Hf3PtS2Se6 [P2/m, No. 10] by r2SCAN+D3(BJ) => calculated band gap 0.48 eV
inverse perovskite Sr3GeO [Pnma, No. 62] by DFT (r2SCAN) (remark: doubtful: the k-mesh, or the interpolation on it, may be too coarse) => photon energy at which the absorption coefficient reaches 10 μm⁻¹ 0.989 eV, reflectance R at λ = 589 nm 38.81 %, refractive index n (λ = 589 nm) 3.828, extinction coefficient κ (λ = 589 nm) 1.310
Mg3Cu3P4 [P-43m] by DFT-PBEsol => near-Fermi-level density of states (DOS, window half-width ≈ 0.2 eV) 0.468 states/eV per atom
Pt2RhCo4Ni [P4/mmm] by LDA (VWN) => near-Fermi-level density of states (DOS, window half-width ≈ 0.2 eV) 1.298 states/eV per atom, spin polarization near the Fermi level -40.42 %, maximum site-projected spin moment 1.727 μB
Fe6GaTl [P4/mmm], +1.5% biaxial strain in the (001) plane by hybrid DFT (HSE06) => calculated band gap 0.00 eV
CO2-I by N12-SX => calculated band gap 8.84 eV
MoSe2 [C2/m, No. 12], +2.25% biaxial strain in the (100) plane by r2SCAN+rVV10 => longest Mo–neighbour distance in the first coordination sphere 2.850 angstrom, strain along the (100) plane normal -3.879 %
Hf4Zn2Cd5 [P2/m] by hybrid DFT (HSE06) => calculated band gap 0.00 eV
TlGaTe2 [Ama2, No. 40] by DFT (LDA) (remark: doubtful) => direction-averaged hole mass m_h (harmonic mean) 0.728 m0 [measured: TlGaTe2 (I4/mcm): hole mass 0.73 m_e (Hall effect analysis)]
ScAgGe2 [P4/nmm, No. 129] by HSE03 => near-Fermi-level density of states (DOS, window half-width ≈ 0.2 eV) 0.416 states/eV per atom
Hf6ZnBi2 [P-62m, No. 189] by DFT (LDA) => volume per atom 20.7 Å3/atom
Ca4TiN4 [P-1, No. 2], -3% uniaxial strain along [001], other dimensions held by DFT (r2SCAN) => conduction-band effective mass 0.55 m0
CrAg2 [I4/mmm] by BLYP => magnetic moment 0.00 μB per atom
ScC2 [C2/c, No. 15] by hybrid DFT (HSE06) => volume per atom 11.5 Å3/atom
CrSbS2 [C2/m] by SevenNet-l3i5 (machine-learned potential) => heat of formation -0.51 eV atom⁻¹
Ga7P3As4 [R3m, No. 160] by DFT (r2SCAN) => unit-cell edge length a 3.941 angstrom, c 67.60 angstrom, mass per unit volume 4.825 g/cc, mean NN distance 2.398 angstrom